Computed values

perovskite GdCrO3 by r2SCAN+U → largest spin magnetic moment in an atom-centered sphere 6.85 μB, splitting between spin-up and spin-down bands averaged over the top 1 eV of filled states 0.019 eV, average spin splitting in the lowest 1 eV of unoccupied states 0.007 eV, energy by which the best altermagnetic configuration is favored over the best non-altermagnetic one 0.4 meV per magnetic atom
VMnPd4 (Pmmm) by r2SCAN → largest spin magnetic moment in an atom-centered sphere 4.08 μB
monoclinic MnVO4 (C2/m) by r2SCAN+U → largest spin magnetic moment in an atom-centered sphere 3.29 μB
K3FeAs2O6 (P-3m1) by r2SCAN+U → largest spin magnetic moment in an atom-centered sphere 4.04 μB
Mo2Cr3B4 (P21/c) by r2SCAN → largest spin magnetic moment in an atom-centered sphere 0.81 μB, energy by which the best altermagnetic configuration is favored over the best non-altermagnetic one -1.8 meV per magnetic atom
monoclinic Mg2VCl6 (C2/m) by r2SCAN+U+rVV10 → largest spin magnetic moment in an atom-centered sphere 2.49 μB
tetragonal Ti2AgAl (P4/mmm) by r2SCAN → largest spin magnetic moment in an atom-centered sphere 0.75 μB
Ba2ZnF8 (C2/m) by r2SCAN → largest spin magnetic moment in an atom-centered sphere 0.47 μB
orthorhombic C13H9MnNO5 (Imma) by r2SCAN+rVV10 → largest spin magnetic moment in an atom-centered sphere 4.14 μB, splitting between spin-up and spin-down bands averaged over the top 1 eV of filled states 0.008 eV, average spin splitting in the lowest 1 eV of unoccupied states 0.014 eV, energy by which the best altermagnetic configuration is favored over the best non-altermagnetic one 0.0 meV per magnetic atom
Fe2SiP (Pmc21) by r2SCAN → largest spin magnetic moment in an atom-centered sphere 1.47 μB, energy by which the best altermagnetic configuration is favored over the best non-altermagnetic one -43 meV per magnetic atom
tetragonal YbBi2O4Br (P4/mmm) by r2SCAN → largest spin magnetic moment in an atom-centered sphere 0.90 μB
orthorhombic CsCuCrF6 (Imma) by r2SCAN+U → largest spin magnetic moment in an atom-centered sphere 2.39 μB
monoclinic Bi3MnO7 (Pm) by r2SCAN+U → largest spin magnetic moment in an atom-centered sphere 2.66 μB, energy by which the best altermagnetic configuration is favored over the best non-altermagnetic one -68 meV per magnetic atom
monoclinic La4CoSb (P21/m) by r2SCAN → largest spin magnetic moment in an atom-centered sphere 0.11 μB
rhombohedral Mn7F16 (R-3) by r2SCAN+U → largest spin magnetic moment in an atom-centered sphere 4.16 μB
RbYMnTe3 (Cmcm) by r2SCAN+rVV10 → largest spin magnetic moment in an atom-centered sphere 4.25 μB
tetragonal FePd9Al2 (P4/mmm) by r2SCAN → largest spin magnetic moment in an atom-centered sphere 3.56 μB
orthorhombic Pu2NCl3 (Iba2) by r2SCAN+U → largest spin magnetic moment in an atom-centered sphere 4.31 μB, energy by which the best altermagnetic configuration is favored over the best non-altermagnetic one -9.7 meV per magnetic atom
orthorhombic ZnFeO(BO3) (Pmc21) by r2SCAN+U → largest spin magnetic moment in an atom-centered sphere 3.93 μB, energy by which the best altermagnetic configuration is favored over the best non-altermagnetic one -18 meV per magnetic atom
tetragonal SrCoAgP (P4/nmm) by r2SCAN → largest spin magnetic moment in an atom-centered sphere 0.61 μB
Ca2InRhO6 (P21/c) by r2SCAN → largest spin magnetic moment in an atom-centered sphere 0.92 μB, energy by which the best altermagnetic configuration is favored over the best non-altermagnetic one -3.1 meV per magnetic atom
tetragonal Cu2FeGeTe4 (I-42m) by r2SCAN+rVV10 → largest spin magnetic moment in an atom-centered sphere 3.24 μB
tetragonal FrBa2Cr2F11 (I4/mmm) by r2SCAN+U → largest spin magnetic moment in an atom-centered sphere 2.39 μB
monoclinic CuSeO3 (P21/m) by r2SCAN+U+rVV10 → largest spin magnetic moment in an atom-centered sphere 0.67 μB, energy by which the best altermagnetic configuration is favored over the best non-altermagnetic one -14 meV per magnetic atom [lab value: CuSeO3 (P21/c): ordered moment 0.73 μB (for Cu, the larger of two copper sites' moments, at 1.5 K, by neutron diffraction, on a powder and a single crystal)]
tetragonal VPdPt2 (I4/mmm) by r2SCAN → largest spin magnetic moment in an atom-centered sphere 1.39 μB
hexagonal Mn2CuZn6 (P6/mmm) by r2SCAN → largest spin magnetic moment in an atom-centered sphere 3.80 μB
CrSeS (P63mc) by r2SCAN+rVV10 → largest spin magnetic moment in an atom-centered sphere 1.90 μB, energy by which the best altermagnetic configuration is favored over the best non-altermagnetic one -217 meV per magnetic atom
orthorhombic La2Fe2Al (Cmmm) by r2SCAN → largest spin magnetic moment in an atom-centered sphere 2.55 μB
β-CrPO4 by r2SCAN+U → largest spin magnetic moment in an atom-centered sphere 2.41 μB, energy by which the best altermagnetic configuration is favored over the best non-altermagnetic one -0.2 meV per magnetic atom [lab value: ordered moment 2.5 μB (β, CrVO4 type, for Cr, neutron diffraction)]
triclinic Gd2W2O9 (P-1) by r2SCAN → largest spin magnetic moment in an atom-centered sphere 6.91 μB
orthorhombic CoPt3Cu2 (Cmmm) by r2SCAN → largest spin magnetic moment in an atom-centered sphere 2.24 μB
trigonal Hf3VGa2N2 (P3m1) by r2SCAN → largest spin magnetic moment in an atom-centered sphere 1.22 μB